| compound | space group | system | method | calculated band gap [eV] | expt. |
|---|---|---|---|---|---|
| F2 Sn1 (0 0 1) surface | P4_12_12, No. 92 | 6.3 Å thick film | DFT-PBEsol | 2.74 | - |
| romarchite (SnO) | - | free-standing 2D crystal, 2-layer-thick film | PBE+D3(BJ) | 1.05 | SnO (P4/nmm): optical gap 4.2 eV (nanostructure, 1 layer, electron energy-loss onset) |